Q: What does r2SCAN+rVV10 give for In₃Ga₂P₂As₃ (space group #160) (+1% isotropic strain within the (0001) plane)?
A: The volume is 25.2 Å³ per atom.

Task: estimate the PET-OMAD-S (machine-learned potential) result for PdCu₇In₄ (space group #164) ([112̄0] axis strained uniaxially by -1%).
Answer: volume 14.8 Å³ per atom

Task: estimate the MACE-MPA-0 (machine-learned potential) result for Mg2SnSiO6 (space group R3).
Answer: volume 10.4 Å³ per atom

Task: estimate the PBE result for Ir₂NiSi₆ (space group #164).
Answer: volume 15.0 Å³ per atom

Q: What does PBE give for CsRbLi₄Cl₆ (space group #12) (+1% isotropic strain within the (001) plane)?
A: The volume is 24.9 Å³ per atom.

Q: What does PBE give for InGaSeTe (space group Fmmm) (+0.75% biaxial strain in the (001) plane)?
A: The volume is 29.5 Å³ per atom.

Q: What does SevenNet-0 (machine-learned potential) give for HfVO₄ (space group #7) (+1.5% isotropic strain within the (010) plane)?
A: The volume is 11.1 Å³ per atom.

Q: What does SevenNet-l3i5 (machine-learned potential) give for SrAl2HfO6 (space group I-42m)?
A: The volume is 10.3 Å³ per atom.

Task: estimate the PBE result for MoWO₅ (space group #51).
Answer: volume 12.3 Å³ per atom

Q: What does PBE+D3(BJ) give for V₂SbAsS₆ (space group #8)?
A: The volume is 20.6 Å³ per atom.

Task: estimate the MACE-MPA-0 (machine-learned potential) result for Ta2TiSi6 (space group C222) (-1% uniaxial strain along [010]).
Answer: volume 14.2 Å³ per atom

Task: estimate the GFN1-xTB (tight binding) result for tin (space group #139).
Answer: volume 36.2 Å³ per atom
Experiment gives Sn (I41/amd) a volume of 27.06 Å³/atom (298 K, diffraction).

Q: What does EAM (force field) give for ZrWMo (space group #74)?
A: The volume is 18.4 Å³ per atom.

Q: What does PBE give for chromium nitride (space group #139)?
A: The volume is 8.9 Å³ per atom.
Experiment gives CrN (Fm-3m) a volume of 8.92 Å³/atom (diffraction).

Task: estimate the PBEsol result for Ba2NbSnSe6 (space group P4/mmm).
Answer: volume 28.1 Å³ per atom

Task: estimate the PBEsol result for O3-sodium cobalt oxide.
Answer: volume 9.3 Å³ per atom

Task: estimate the PBEsol result for cubic double perovskite Sr₂GaSbO₆.
Answer: volume 12.2 Å³ per atom

Q: What does PET-MAD-S 1.6 (machine-learned potential) give for ordered SnS₀.₅Se₀.₅ (space group #14) (remark: doubtful: it relaxed to a cell whose proportions differ from the given one's by over 8%)?
A: The volume is 26.8 Å³ per atom.

Task: estimate the LDA result for CoPd3GeSi3 (space group Pm).
Answer: volume 13.8 Å³ per atom

Task: estimate the PET-OMat-S (machine-learned potential) result for CrFe3O6 (space group R3).
Answer: volume 10.5 Å³ per atom

Q: What does PET-OMat-S (machine-learned potential) give for lanthanum monogermanide (space group #62)?
A: The volume is 27.1 Å³ per atom.
In experiments on LaGe (Cmcm), the volume is 26.46 Å³/atom (diffraction).

Task: estimate the PBEsol result for TiV₃Co₄Si₄ (space group #6) ([100] axis strained uniaxially by +1.6%).
Answer: volume 12.0 Å³ per atom

Q: What does PET-MAD-S 1.6 (machine-learned potential) give for YScAlN₃ (space group #44) (+1.2% isotropic strain within the (001) plane)?
A: The volume is 11.8 Å³ per atom.

Task: estimate the PBE result for LaInPb (space group #109).
Answer: volume 32.6 Å³ per atom